We ran DFT-PBEsol on boron nitride (BN) (F$\bar{4}$3m) (-2.4% axial strain in the [110] direction) and found that its mean electronic relative permittivity is 4.623. Experimentally, unstrained BN (cubic, F-43m) has an electronic permittivity of 4.5 (300 K).
When LiCuO (Cmme) is calculated with DFT-PBE, the mean electronic relative permittivity is 5.197.
When TiSiC2 (P63mc) (+0.8% biaxial strain in the (11-20) plane) is calculated with DFT-PBE (remark: doubtful), the mean electronic relative permittivity is 12.83 and the long-wavelength refractive index (mean over directions) is 3.581.
We ran DFT (LDA) on rock-salt barium selenide (Fm$\bar{3}$m) and found that its mean electronic relative permittivity is 5.649, its long-wavelength refractive index (mean over directions) is 2.377 and its birefringence (extraordinary less ordinary index) is 0.000. Experiment gives BaSe (Fm-3m) an electronic permittivity of 4.97 (rock-salt) and a refractive index of 2.289 (at 560 nm).
When MgZn3O4 (P3m1) is calculated with DFT-PBE (remark: doubtful), the mean electronic relative permittivity is 4.431.
When barium yttrium tantalate (Ba$_2$YTaO$_6$) (Fm$\bar{3}$m) is calculated with DFT-PBE, the mean electronic relative permittivity is 4.608, the long-wavelength refractive index (mean over directions) is 2.147 and the birefringence (extraordinary less ordinary index) is 0.000.
We ran DFT-PBEsol on Cd2BeSe3 (P3m1) (remark: doubtful) and found that its mean electronic relative permittivity is 7.392 and its long-wavelength refractive index (mean over directions) is 2.719.
When ordered Sc$_{0.5}$Ga$_{0.5}$N (P3m1) is calculated with DFT (LDA), the mean electronic relative permittivity is 6.605.
We ran PBE+D3(BJ) on rock-salt lithium bromide (Fm$\bar{3}$m) and found that its mean electronic relative permittivity is 3.522, its long-wavelength refractive index (mean over directions) is 1.877 and its birefringence (extraordinary less ordinary index) is 0.000. Experiment gives it an electronic permittivity of 3.16 (293 K) and a refractive index of 1.784 (cubic, at 589 nm).
When B1 lithium hydride is calculated with DFT-PBE, the mean electronic relative permittivity is 4.377, the long-wavelength refractive index (mean over directions) is 2.092 and the birefringence (extraordinary less ordinary index) is 0.000. Experiment gives LiH (Fm-3m) an electronic permittivity of 3.6 (NaCl type, infrared reflectivity oscillator fit) and a refractive index of 1.9847 (at 589.2 nm, 298 K, prism refraction).
We ran DFT-PBE on wurtzite cadmium sulfide (P6$_3$mc) (remark: doubtful) and found that its mean electronic relative permittivity is 6.107 and its long-wavelength refractive index (mean over directions) is 2.471. As measured, CdS (P63mc) has an electronic permittivity of 5.31 (wurtzite) and a refractive index of 2.5 (average index).
When ZrPtS$_4$ (P2/m) (+1% axial strain in the [001] direction) is calculated with PBE+D3(BJ) (remark: doubtful), the mean electronic relative permittivity is 13.81 and the long-wavelength refractive index (mean over directions) is 3.717.
We ran DFT-PBE on GaAl$_2$PAs$_2$ (P3m1) (biaxial ε$_∥$ = +2.25%, (0001) plane) (remark: doubtful) and found that its mean electronic relative permittivity is 10.76.
When cesium bromide (CsBr) (Fm$\bar{3}$m) (at the lattice parameters of RbBr) is calculated with DFT-PBEsol, the mean electronic relative permittivity is 2.918, the long-wavelength refractive index (mean over directions) is 1.708 and the birefringence (extraordinary less ordinary index) is 0.000. When unstrained CsBr (Pm-3m) is measured, the electronic permittivity is 2.78 and the refractive index is 1.709 (at 500 nm, 300 K).
When WMoS$_2$Se$_2$ (P$\bar{6}$m2) (+1.5% uniaxial deformation along [1$\bar{1}$00], cell otherwise fixed) is calculated with PBE+D3(BJ) (remark: doubtful), the mean electronic relative permittivity is 13.05 and the long-wavelength refractive index (mean over directions) is 3.613.
When Sc$_3$InAl$_2$N$_6$ (Cm) (biaxial ε$_∥$ = -1.5%, (001) plane) is calculated with DFT-PBEsol (remark: doubtful), the mean electronic relative permittivity is 8.564 and the long-wavelength refractive index (mean over directions) is 2.926.
We ran DFT-PBEsol on ordered AlP$_{0.5}$As$_{0.5}$ (R3m) (biaxial ε$_∥$ = +4.5%, (0001) plane) (remark: doubtful) and found that its mean electronic relative permittivity is 9.371.
When calcium oxide (CaO) is calculated with DFT-PBE, the mean electronic relative permittivity is 3.782, the long-wavelength refractive index (mean over directions) is 1.945 and the birefringence (extraordinary less ordinary index) is 0.000. Experimentally, it has an electronic permittivity of 3.33 (rocksalt) and a refractive index of 1.83 (cubic, at 589 nm, light microscopy).
When PbAl$_2$Te$_4$ (I422) is calculated with DFT-PBEsol (remark: doubtful), the mean electronic relative permittivity is 14.12 and the long-wavelength refractive index (mean over directions) is 3.757.
We ran DFT-PBE on hafnium diselenide (HfSe$_2$) (P2$_1$/c) (remark: doubtful) and found that its mean electronic relative permittivity is 13.41 and its long-wavelength refractive index (mean over directions) is 3.662. As measured, HfSe2 (P-3m1) has an electronic permittivity of 8.05 (in the basal plane, infrared reflectivity) and a refractive index of 2.84 (at 589 nm, only one index listed).
When wurtzite gallium phosphide ([0001]–[11$\bar{2}$0] shear strain: +1.8%) is calculated with DFT-PBEsol (remark: doubtful), the mean electronic relative permittivity is 10.40 and the long-wavelength refractive index (mean over directions) is 3.224. In experiments on unstrained GaP (cubic, F-43m), the electronic permittivity is 9.1. In experiments on unstrained GaP (zincblende, F-43m), the refractive index is 3.32 (at 299792 nm, at 1 THz).
We ran DFT (LDA) on ordered Ge$_{0.5}$Si$_{0.5}$O$_2$ (Cmmm) and found that its mean electronic relative permittivity is 3.903 and its long-wavelength refractive index (mean over directions) is 1.976.
When InAl2N3 (P3m1) (-3% biaxial strain in the (0001) plane) is calculated with DFT-PBEsol (remark: doubtful), the mean electronic relative permittivity is 5.779.
When MgCd2STe2 (Imm2) (+1% biaxial strain in the (100) plane) is calculated with DFT-PBE (remark: doubtful), the mean electronic relative permittivity is 7.198 and the long-wavelength refractive index (mean over directions) is 2.683.
We ran PBE+D3(BJ) on SnSSe (P6$_3$mc) (biaxial ε$_∥$ = +0.8%, (0001) plane) (remark: doubtful) and found that its mean electronic relative permittivity is 10.55.
When delafossite InAgO$_2$ (R$\bar{3}$m) is calculated with DFT-PBEsol (remark: doubtful), the mean electronic relative permittivity is 5.669 and the long-wavelength refractive index (mean over directions) is 2.381.
We ran DFT-PBEsol on LiAgIn2Se4 (I-4) (remark: doubtful) and found that its mean electronic relative permittivity is 7.795.
We ran DFT-PBEsol on B1 sodium hydride and found that its mean electronic relative permittivity is 3.261.
When ordered In$_{0.5}$Ga$_{0.5}$S (P$\bar{6}$m2) is calculated with PBE+D3(BJ) (remark: doubtful), the mean electronic relative permittivity is 6.982.
We ran DFT (LDA) on argutite (germanium dioxide) (under an applied pressure of 3 GPa) and found that its mean electronic relative permittivity is 4.370 and its long-wavelength refractive index (mean over directions) is 2.090. Experiment gives GeO2 (P42/mnm) at ambient pressure an electronic permittivity of 4.1 (in the basal plane). Experiment gives GeO2 (tetragonal, rutile, P42/mnm) at ambient pressure a refractive index of 2.05.
We ran DFT-PBEsol on zinc-blende aluminum phosphide (F$\bar{4}$3m) (at the lattice parameters of GaP) and found that its mean electronic relative permittivity is 8.298, its long-wavelength refractive index (mean over directions) is 2.881 and its birefringence (extraordinary less ordinary index) is 0.000. In experiments on unstrained AlP (F-43m), the electronic permittivity is 7.54 and the refractive index is 3.03 (near band-gap wavelength).
When HgTe (P3221) (+1% biaxial strain in the (0001) plane) is calculated with DFT-PBEsol (remark: doubtful), the mean electronic relative permittivity is 13.90 and the long-wavelength refractive index (mean over directions) is 3.728. In experiments on unstrained HgTe (F-43m), the refractive index is 3.7. In experiments on unstrained HgTe (zincblende, F-43m), the electronic permittivity is 15 (300 K).